At the HSE06 level, Co4P6N12S (I-43m) (remark: not the ground state) shows a mass per unit volume of 3.768 g/cm³, an average nearest-neighbour interatomic distance of 1.727 Å, a lattice constant a of 8.183 Å and an average of the 3 shortest interatomic distances from the Co site of 2.030 Å.

At the GW (G0W0 from r2SCAN) level, gold(III) chloride (P21/c) (+4.5% shear strain between [001] and [010]) shows an absorption edge at α = 10 μm⁻¹ of 3.499 eV, a reflectance R at λ = 589 nm of 13.94 %, a 589 nm refractive index of 2.192, an extinction coefficient k at 589 nm of 0.000, a 193 nm refractive index of 1.560 and an extinction coefficient k at 193 nm of 1.284.

According to r2SCAN, Na2MgI4 (Cmmm) (remark: doubtful) has a conduction-band effective mass of 0.35 m₀.

According to PBEsol, YNi2Zn (Pmma) (+2.4% shear strain between [100] and [001]) has a D(E) averaged from about 0.2 eV below to about 0.2 eV above E_F of 0.702 states/eV per atom, a strain energy of 0.458 meV atom⁻¹ and a shear stress of 0.470 GPa.

At the DD-RSH-CAM+SOC level, C8H6Br4 (P-1) (at 4 GPa) shows a calculated minimum direct band gap of 5.202 eV.

According to PBEsol, KLaSn2O6 (P4/mmm) (-2.4% uniaxial strain along [100]) has a conduction-band effective mass of 0.22 m₀.

According to r2SCAN, Mg2SnTe4 (I-42m) has a K_0 of 22 GPa.

According to PBEsol, K3AlF6 (Fm-3m) (-2% biaxial strain in the (001) plane) has a strain energy of 5.392 meV atom⁻¹ and a mean in-plane stress (negative in compression) of -2.505 GPa.

At the r2SCAN level, ordered Cd0.6Zn0.4Se0.6Te0.4 (R3m) (at 2 GPa) shows a lattice constant a of 3.970 Å, a c-axis lattice parameter of 49.69 Å, a mass per unit volume of 7.052 g/cm³, an average nearest-neighbour interatomic distance of 2.794 Å, a min. Cd–1NN distance of 2.801 Å and a longest Cd–neighbour distance in the first coordination sphere of 2.977 Å.

According to HSE06, CsNaBi2Ti4O12 (Amm2) (-0.5% biaxial strain in the (001) plane) has a calculated minimum direct band gap of 4.198 eV, a strain energy of 0.482 meV atom⁻¹ and a mean in-plane stress (negative in compression) of -0.937 GPa.

At the PBEsol level, ordered CaBiO2I0.25Br0.75 (Cm) (-0.5% biaxial strain in the (010) plane) shows a conduction-band effective mass of 0.63 m₀.

According to PBEsol, CaCoNiGe2 (I-4m2) (-2% biaxial strain in the (001) plane) has a D(E) averaged from about 0.2 eV below to about 0.2 eV above E_F of 0.701 states/eV per atom, a spin polarization near E_F of 9.42 %, a largest local magnetic moment (spin contribution) of 0.302 Bohr magnetons, a strain energy of 5.389 meV atom⁻¹ and a mean in-plane stress (negative in compression) of -2.399 GPa.

At the HSE06 level, Co2NiIr2Al5 (P-1) (remark: doubtful: it includes the strain energy of another functional's geometry) shows a formation energy per atom of -0.77 eV per atom.

At the LDA level, Sb4SeS2 (R-3m) shows an elastic tensor component C44 of 41.68 GPa and a VRH Poisson's ratio of 0.268.

According to HSE06, Mg2NaAlSe4 (I-42m) (remark: doubtful) has a m_h* (harmonic average over directions) of 1.560 m₀.

According to TPSSh, AgNCO (P21/m) has a calculated energy gap of 4.00 eV.

According to r2SCAN, NaNbWO6 (P-421m) has a calculated minimum direct band gap of 2.820 eV.

At the r2SCAN level, HfWN2 (P-6) (+1.6% biaxial strain in the (10-10) plane, other dimensions held) shows a calculated energy gap of 0.00 eV.

According to r2SCAN, Au5In (R32) has a lattice constant a of 5.047 Å, a c-axis lattice parameter of 14.76 Å, a mass per unit volume of 16.82 g/cm³, an average nearest-neighbour interatomic distance of 2.905 Å and a shortest distance between gold and a neighbouring atom of 2.895 Å.

Experimentally, unstrained InAs (F-43m) has a volume of 27.79 Å³/atom (diffraction). At the rMS-RPBEl level, wurtzite indium arsenide (+2% uniaxial strain along [0001]) shows a volume of 29.5 Å3/atom.

At the HSE06 level, AlCu5 (P2/m) shows a formation energy per atom of -0.10 eV per atom.

At the LDA level, Rh2Ga2Ge (P-3m1) (remark: doubtful: the average over energy may be far from the value at the Fermi level itself, and can even change the other way) shows a D(E) averaged from about 0.2 eV below to about 0.2 eV above E_F of 0.554 states/eV per atom.

At the r2SCAN+D3(BJ) level, CsTlSnF6 (P312) shows a calculated energy gap of 5.29 eV.

At the HSE06 level, Tl4Bi3Sb (I4/mmm) (remark: without LO-TO splitting) shows a highest phonon wavenumber at q = 0 (without LO–TO splitting) of 79 cm-1.

At the revTPSS level, Ti6Bi2P (P-62m) shows a calculated energy gap of 0.00 eV.

At the PBEsol level, PbGe3O8 (C2/m) (+0.8% uniaxial strain along [010]) (remark: doubtful: the gap is so narrow that the bands may be inverted) shows a m_h* (harmonic average over directions) of 1.524 m₀.

According to HSE06, AgBSe2 (C2/c) has a volume of 19.2 Å3/atom.

According to PBEsol, LaSb2O4Cl (P4/mmm) (remark: without LO-TO splitting) has a highest phonon wavenumber at q = 0 (without LO–TO splitting) of 520 cm-1.

When In (I4/mmm) is measured, the volume is 25.49 Å³/atom (diffraction). At the PBEsol level, bcc indium shows a volume of 25.8 Å3/atom.

According to LDA, Sr3SnS (Pm-3m) has a Voigt–Reuss–Hill shear modulus of 26.42 GPa, a VRH Young's modulus of 65.02 GPa, an elastic tensor component C11 of 103.7 GPa, an elastic tensor component C12 of 8.45 GPa, an elastic tensor component C44 of 17.42 GPa and a VRH Poisson's ratio of 0.230.

According to r2SCAN+rVV10, Nb2Ta4Mo3 (P-3m1) has a D(E) averaged from about 0.2 eV below to about 0.2 eV above E_F of 0.883 states/eV per atom.

At the vdW-DF-cx level, Fe5Ge2 (C2/m) (no spin) (remark: doubtful: it includes the strain energy of another functional's geometry) shows a total energy with respect to the ferromagnetically initialised solution of 129.8 meV per Fe atom.